DFT results

PET-OMat-S (machine-learned potential) gives CdHg3Te4 in P-43m a volume of 37 A^3/atom.

PET-OMat-S (machine-learned potential) gives Cs5RbP2 in P3m1, no. 156 a volume of 47 A^3/atom.

PET-OMat-S+D3(BJ) (machine-learned potential) gives BaZnAsI in R-3m a volume of 32 A^3/atom.

r²SCAN+SOC predicts that Rh3Y2Si in R-3m, no. 166 has a volume of 17 A^3/atom.

DFT (r2SCAN) predicts that CsKGeCl6 in F-43m has a volume of 29 A^3/atom.

SOGGA predicts that HfNb2C3 in Immm, no. 71 has a volume of 11 A^3/atom.

rVV10 gives SnFBr in C2/m, no. 12 (at 2 GPa) a volume of 21 A^3/atom.

HSE03+SOC predicts that V5Os in Cmmm has a volume of 13 A^3/atom.

SevenNet-0+D3(BJ) (machine-learned potential) predicts that Zn3Be2Se4Te in R3m, no. 160 (-1% biaxial strain in the (11-20) plane) has a volume of 21 A^3/atom.

SevenNet-0 (machine-learned potential) gives BaAsBS4 in C2/m a volume of 26 A^3/atom.

DFT (PBEsol) gives V2Ti4CN in P-3m1, no. 164 a volume of 13 A^3/atom.

DFT (PBEsol) predicts that Ti3Zn2Ga in P4/mmm has a volume of 15 A^3/atom.

rev-vdW-DF2 gives AlRbPH in P63mc, no. 186 (-3% biaxial strain in the (0001) plane) a volume of 21 A^3/atom.

DFT (PBEsol) predicts that BiInS2 in C2/m, no. 12 has a volume of 25 A^3/atom.

PET-OMat-S (machine-learned potential) gives BeZnSi2SbP3 in P1 a volume of 20 A^3/atom.

HISS+SOC gives Cu3SrBaO5 in Amm2, no. 38 a volume of 14 A^3/atom.

DFT (PBEsol) gives HfCaN2 in P4/nmm, no. 129 a volume of 15 A^3/atom.

DFT (r2SCAN) predicts that Ti2P in P-62m has a volume of 15 A^3/atom.

PET-OMat-S (machine-learned potential) predicts that SnO in P213, no. 198 has a volume of 19 A^3/atom. Experiment gives SnO (P4/nmm) a volume of 17.48 Å³/atom (diffraction).

hybrid DFT (HSE06) predicts that FeNi2Ag in R-3m has a volume of 14 A^3/atom.

DFT (r2SCAN) gives AlAuTi in Immm, no. 71 a volume of 16 A^3/atom.

PET-OMAD-S (machine-learned potential) predicts that Ag2Pd4SrBa3 in C2, no. 5 has a volume of 25 A^3/atom.

r²SCAN+D3(BJ)-ATM predicts that Rb3CsTe2 in P-4m2, no. 115 has a volume of 53 A^3/atom.

PET-OMAD-S+D3(BJ) (machine-learned potential) gives Ba3CaSe4 in P4/mmm a volume of 32 A^3/atom.

DFT (r2SCAN) predicts that ScCaS2 in R-3m, no. 166 has a volume of 20 A^3/atom.

optB88-vdW gives BaSrBiI in R3m a volume of 45 A^3/atom.

SevenNet-l3i5 (machine-learned potential) predicts that AuAg3In2 in Pm has a volume of 20 A^3/atom.

DFT (PBEsol) predicts that AlSe in Fm-3m, no. 225 has a volume of 20 A^3/atom.

DFT (r2SCAN) gives PbAlRe in I4mm, no. 107 a volume of 18 A^3/atom.

DFT (PBEsol) gives GaIn6P3As4 in R3m, no. 160 a volume of 26 A^3/atom.

DFT (r2SCAN) predicts that KCs2OCl in P4/mmm, no. 123 has a volume of 35 A^3/atom.

HISS predicts that Zn2SnCdTe4 in C2/m, no. 12 has a volume of 26 A^3/atom.